- rhombohedral VS<sub>2</sub> (R-3m), (0001) in-plane biaxial strain of +0.8%: r²SCAN+D3(BJ) (remark: without LO-TO splitting) maximum zone-center phonon frequency (no LO-TO splitting) 420 cm^-1 [experiment: unstrained VS2 (P-3m1): highest zone-centre phonon = 390 cm⁻¹ (powder, 5 K, far-infrared absorption in a CsI pellet)]